Simulation summary

Na₂CaTa₂O₇ (I4/mmm)
functional: r2SCAN
net moment: 0.00 μB per atom

AgCrSe₂ (R3̄m)
functional: r2SCAN
net moment: 0.00 μB per atom
experiment: AgCrSe2 (hexagonal delafossite-type, polar R3m): saturation moment per atom = 0.7 μB (single crystal, in a saturating field, pulsed-field magnetization)

Mg₃As₂ (I4̄2d)
functional: r2SCAN+rVV10
net moment: 0.00 μB per atom

LiSnTeI (Pmm2)
functional: r2SCAN+rVV10
net moment: 0.00 μB per atom

Pd₃HgTlSe₂ (R3̄m)
functional: r2SCAN
net moment: 0.00 μB per atom

ScIn₃O₆ (R3)
functional: HSE06
net moment: 0.00 μB per atom

LaGeH (Cmcm)
functional: r2SCAN
net moment: 0.00 μB per atom

ThCoAl (C2/m)
functional: PBEsol
net moment: 0.00 μB per atom